Q: What does r2SCAN give for SrGaS<sub>3</sub> (P2<sub>1</sub>/c, monoclinic)?
A: The total magnetic moment per atom is 0.00 Bohr magnetons per atom.

Experimentally, ZnAl2Se4 (I-4) has a band gap of 3.52 eV (13 K, optical energy gap).
Task: estimate the DD-RSH-CAM with spin-orbit coupling result for zinc aluminum selenide (ZnAl<sub>2</sub>Se<sub>4</sub>) (C2/m, monoclinic).
Answer: computed band gap 1.86 eV

Q: What does r2SCAN+rVV10 give for ZnIn2SnSb4 (I-42m)?
A: The total magnetic moment per atom is 0.00 Bohr magnetons per atom.

Task: estimate the r2SCAN result for ordered Ga<sub>0.75</sub>Al<sub>0.25</sub>As (I-42m, tetragonal).
Answer: bulk modulus K 73 GPa

Q: What does r2SCAN give for W<sub>2</sub>CuSn (P3m1, trigonal)?
A: The V/N is 17.9 Å^3/atom.

Q: What does r2SCAN+U give for MgW<sub>9</sub>O<sub>24</sub> (R3, rhombohedral) (remark: the magnetic order is undecided)?
A: The total magnetic moment per atom is 0.06 Bohr magnetons per atom.

Task: estimate the r2SCAN+rVV10 result for BaMgAsF (R-3m).
Answer: density ρ 4.42 g/cc, formation energy ΔE<sub>cp</sub> relative to the most competing phases 55 meV per atom and E<sub>coh</sub> 4.29 eV atom⁻¹

Task: estimate the r2SCAN result for MoNi4P (P4/nmm).
Answer: density ρ 8.52 g/cc, formation energy ΔE<sub>cp</sub> relative to the most competing phases 147 meV per atom, E<sub>coh</sub> 4.77 eV atom⁻¹ and total density of states (TDOS) at E<sub>F</sub> 1.12 per eV per atom

Task: estimate the r2SCAN+rVV10 result for CsIn<sub>4</sub>Bi<sub>3</sub> (P-3m1, trigonal).
Answer: total magnetic moment per atom 0.00 Bohr magnetons per atom

Q: What does r2SCAN+rVV10 give for RuInAs2 (P21/c)?
A: The computed band gap is 0.00 eV.

Q: What does HSE06 give for CuMgNi<sub>2</sub>O<sub>4</sub> (I4/mcm, tetragonal)?
A: The V/N is 9.2 Å^3/atom.

Task: estimate the r2SCAN result for silver indium disulfide (AgInS<sub>2</sub>) (R3m, rhombohedral).
Answer: total magnetic moment per atom 0.00 Bohr magnetons per atom

Task: estimate the r2SCAN result for In<sub>2</sub>C (I4/mmm, tetragonal).
Answer: total magnetic moment per atom 0.00 Bohr magnetons per atom

Task: estimate the r2SCAN+U result for MgTi<sub>3</sub>V<sub>9</sub>O<sub>16</sub> (R-3m, rhombohedral).
Answer: V/N 10.7 Å^3/atom

Q: What does r2SCAN+rVV10 give for GeSb<sub>2</sub>S<sub>7</sub> (P1, triclinic)?
A: The V/N is 25.7 Å^3/atom.

Task: estimate the r2SCAN result for Li<sub>2</sub>Co<sub>2</sub>Rh<sub>2</sub>Ga<sub>5</sub> (Pmmn, orthorhombic).
Answer: V/N 13.0 Å^3/atom

Task: estimate the optB86b-vdW result for ordered As<sub>2</sub>Se<sub>1.5</sub>S<sub>1.5</sub> (P31m, trigonal).
Answer: V/N 25.6 Å^3/atom

Task: estimate the r2SCAN result for TiNbSn<sub>2</sub> (P6/mmm, hexagonal).
Answer: V/N 23.1 Å^3/atom

Task: estimate the a learned potential, on a structure that the potential relaxed and DFT didn't result for Li<sub>5</sub>AsH<sub>2</sub> (I4/mcm, tetragonal).
Answer: volume after relaxation with a machine-learning interatomic potential instead of DFT 12.82 Å^3/atom, E<sub>f</sub> (MLIP energy and geometry, not DFT-relaxed) -0.544 eV atom⁻¹ and ML-potential decomposition energy (negative if stable, structure relaxed by the potential and not by DFT) 109 meV per atom

Q: What does r2SCAN+rVV10 give for Pr<sub>2</sub>Cd<sub>3</sub>Sb<sub>4</sub> (C2/c, monoclinic)?
A: The density ρ is 7.63 g/cc, the formation energy ΔE<sub>cp</sub> relative to the most competing phases is -5 meV per atom and the total density of states (TDOS) at E<sub>F</sub> is 0.26 per eV per atom.

Q: What does r2SCAN give for HfZr<sub>2</sub>N<sub>4</sub> (Pnma, orthorhombic)?
A: The V/N is 12.3 Å^3/atom.

Task: estimate the r2SCAN result for TiFeBe<sub>4</sub> (P6<sub>3</sub>mc, hexagonal).
Answer: formation energy per atom -0.29 eV atom⁻¹

Task: estimate the r2SCAN+DMFT at 600 K with J = 0.66 eV and a fixed double counting, paramagnetic result for Mo<sub>2</sub>MnB<sub>2</sub> (P4/mbm, tetragonal) (j: 0.66, double counting: fixed, bands: r2scan, kelvin: 600).
Answer: paramagnetic DMFT band gap 0.0 eV, max. long-lived local moment m<sub>z</sub> (DMFT, PM phase) 1.41 μ_B and maximum root-mean-square z component of the instantaneous local moment in DMFT 2.25 μ_B

Q: What does PBEsol+DMFT at 600 K with a fixed double counting, paramagnetic give for La<sub>2</sub>FeTiAsN<sub>3</sub> (P4/nmm, tetragonal) (double counting: fixed, bands: pbesol, kelvin: 600)?
A: The paramagnetic DMFT band gap is 0.0 eV, the max. long-lived local moment m<sub>z</sub> (DMFT, PM phase) is 1.23 μ_B and the maximum root-mean-square z component of the instantaneous local moment in DMFT is 2.17 μ_B.